Computed values

At the DFT-PBEsol level, RuZrCa₂O₆ (#123) (remark: not the ground state; doubtful) shows a magnetic moment per atom of 0.1 μB/atom. At the DFT-PBEsol level, rutile MoO₂ shows a magnetic moment per atom of 0.6 μB/atom. At the PBE+U level, PbGd₂Ge₂ (#127) shows a magnetic moment per atom of 0.0 μB/atom. At the DFT (LDA) level, NiPS3 (C2/m) (-1% uniaxial strain along [100]) shows a magnetic moment per atom of 0.0 μB/atom. At the WC level, FeO (Fm-3m) (+2.4% biaxial strain in the (111) plane, other dimensions held) shows a magnetic moment per atom of 2.0 μB/atom. According to DFT-PBE, FeB-type MnB (#62) (AFM, alternating (010) planes) has a magnetic moment per atom of 0.0 μB/atom. When MnB (Pnma) is measured, the net moment is 0.92 μB/atom (at 10 K, by vibrating-sample magnetometry, on a single crystal). According to mBJ, FeCdC₂O₆ (#148) (same cell size and shape as CaCdC₂O₆) has a magnetic moment per atom of 0.4 μB/atom. At the DFT-PBEsol level, Ni₃TeO₆ (#146) ((0001) biaxial strain, ε = +1%) shows a magnetic moment per atom of 0.2 μB/atom. At the DFT (r2SCAN) level, Ni₂CsF₅ (#74) shows a magnetic moment per atom of 0.0 μB/atom. At the WC level, HFeSe₂ (#63) shows a magnetic moment per atom of 0.2 μB/atom. According to DFT-PBE, Ni₅Fe₂ (#12) (ε_biax = +4.5% in the (001) plane, all other strains zero) has a magnetic moment per atom of 1.3 μB/atom. At the SCAN level, CaSrRu2O6 (Amm2) shows a magnetic moment per atom of 0.4 μB/atom. At the WC level, VMnAsP (#156) shows a magnetic moment per atom of 0.4 μB/atom. At the DFT-PBE level, NiPt₂Fe (#123) (+2% uniaxial strain parallel to [001]) shows a magnetic moment per atom of 1.2 μB/atom. At the DFT-PBEsol level, Cr₄MgCoO₈ (#216) (remark: not the ground state; doubtful) shows a magnetic moment per atom of 1.1 μB/atom. At the DFT-PBE level, FeOCl (P2/c) shows a magnetic moment per atom of 0.0 μB/atom.